DFT-PBEsol run on trigonal calcium arsenide (Ca3As2) [P-3m1] finished: cell volume per atom = 27.0 Å3/atom
PET-OMat-S (machine-learned potential) run on orthorhombic intermetallic La2AuAg3 [Pmm2], external pressure of 3 GPa finished: cell volume per atom = 23.5 Å3/atom
DFT (r2SCAN) run on GeSi3 [P2/m], -1.5% biaxial strain in the (010) plane finished: cell volume per atom = 20.3 Å3/atom
DFT (r2SCAN) run on tetragonal Zr2Ti2GeSi [P4mm], under biaxial strain of +1% in the (001) plane finished: cell volume per atom = 18.1 Å3/atom
DFT-PBEsol run on monoclinic MgCd2SeSTe [Cm] finished: cell volume per atom = 28.2 Å3/atom
TM run on tetragonal YCo2BSi [I4mm] finished: cell volume per atom = 12.6 Å3/atom
DFT (r2SCAN) run on In5N4Sb [I-4] finished: cell volume per atom = 18.3 Å3/atom
optPBE-vdW run on tetragonal intermetallic RhPtAl2 [P4/mmm] finished: cell volume per atom = 14.2 Å3/atom
hybrid DFT (HSE06) run on tetragonal intermetallic BaMg2Au2 [I4/mmm] finished: cell volume per atom = 25.6 Å3/atom
DFT (r2SCAN) run on rock-salt ScN [Fm-3m], -1.5% biaxial strain in the (110) plane finished: cell volume per atom = 11.1 Å3/atom; vs expt.: unstrained ScN (Fm-3m): volume = 10.94 Å³/atom (diffraction)
DFT (r2SCAN) run on rhombohedral indium gallium aluminum nitride In3Ga3Al2N8 [R3m] finished: cell volume per atom = 12.7 Å3/atom
sX-LDA run on cubic lanthanum aluminum oxide La3AlO [Pm-3m] finished: cell volume per atom = 24.7 Å3/atom
DFT (r2SCAN) run on rhombohedral gold indium bismuth antimonide Au2In2BiSb [R3m] finished: cell volume per atom = 25.8 Å3/atom
MACE-MPA-0 (machine-learned potential) run on hexagonal intermetallic TaRuCo [P63/mmc], uniaxial strain ε = +1.5% along [0001] finished: cell volume per atom = 14.2 Å3/atom
WC run on BeZnGe2As4 [I-4], +0.5% uniaxial strain along [110] finished: cell volume per atom = 21.1 Å3/atom
DFT (r2SCAN) run on YGaF6 [R-3] finished: cell volume per atom = 15.0 Å3/atom
DFT (LDA) run on orthorhombic B3NP2 [Imm2], uniaxial strain ε = -3% along [010] finished: cell volume per atom = 9.2 Å3/atom
DFT (r2SCAN) run on trigonal CaAg2SeTe [P3m1] finished: cell volume per atom = 25.4 Å3/atom
hybrid DFT (HSE06) run on hexagonal tungsten carbide, under biaxial strain of +1.5% in the (11-20) plane finished: cell volume per atom = 10.5 Å3/atom; vs expt.: unstrained WC (P-6m2): volume = 10.32 Å³/atom (diffraction)
r2SCAN+rVV10 run on HfNbPtS6 [P3m1] finished: cell volume per atom = 20.3 Å3/atom
DFT-PBEsol run on In6GaAs3Sb4 [Cm], at 1 GPa finished: cell volume per atom = 30.2 Å3/atom
rVV10 run on InGeS [R-3m] finished: cell volume per atom = 26.6 Å3/atom
vdW-DF3-opt2 run on tetragonal intermetallic Pt2AgGa [P4/mmm] finished: cell volume per atom = 15.4 Å3/atom
DFT (r2SCAN) run on TiCoNiGa [I-4m2], at 4 GPa finished: cell volume per atom = 12.0 Å3/atom